According to PET-MAD-S 1.6 (machine-learned potential), SrCu$_{2}$O$_{3}$ (space group Pmmn, orthorhombic) (at p = 20 GPa) has a volume per atom of 11.2 Å³/atom.
According to PET-OMat-S+D3(BJ) (machine-learned potential), C$_{17}$H$_{22}$B$_{10}$ (space group P-1, triclinic) (at p = 1 GPa) has a volume per atom of 8.5 Å³/atom. As measured, C17H22B10 (P-1) at ambient pressure has a volume of 9.63 Å³/atom (293 K, diffraction).
At the DFT (PBEsol) level, In$_{5}$Ga$_{3}$Bi$_{8}$ (space group C2/m, monoclinic) shows a volume per atom of 28.1 Å³/atom.
According to revTPSS, CdO (space group R3m, rhombohedral) has a volume per atom of 16.7 Å³/atom. As measured, CdO (Fm-3m) has a volume of 12.94 Å³/atom (diffraction).
At the r2SCAN meta-GGA level, VPdCoNi (space group Pmmm) shows a volume per atom of 11.9 Å³/atom.
At the DFT (PBEsol) level, ζ′-Au$_{5}$Sn shows a volume per atom of 17.9 Å³/atom. As measured, it has a volume of 17.88 Å³/atom (diffraction).
At the DFT (PBEsol) level, PtNi3S6 (space group R-3) (R-3 order with 12% unlike pairs) shows a volume per atom of 15.1 Å³/atom.
According to rVV10, C7H5NO5 (space group P-1) (-0.8% biaxial strain in the (100) plane) has a volume per atom of 9.6 Å³/atom. As measured, unstrained C7H5NO5 (P-1) has a volume of 9.91 Å³/atom (120 K, diffraction).
At the PET-OMat-S (machine-learned potential) level, Ba$_{2}$SrRuS$_{6}$ (space group I4/m, tetragonal) (at p = 4.5 GPa) shows a volume per atom of 23.6 Å³/atom.
At the HSE06 hybrid DFT level, GaAl$_{4}$As$_{2}$Sb$_{3}$ (space group I-4m2, tetragonal) shows a volume per atom of 26.6 Å³/atom.
At the TM level, CuVF6 (space group R-3) shows a volume per atom of 11.4 Å³/atom.
At the r2SCAN meta-GGA level, Zr2FeIr2CoGa2 (space group P-4m2) (remark: doubtful) shows a volume per atom of 15.2 Å³/atom.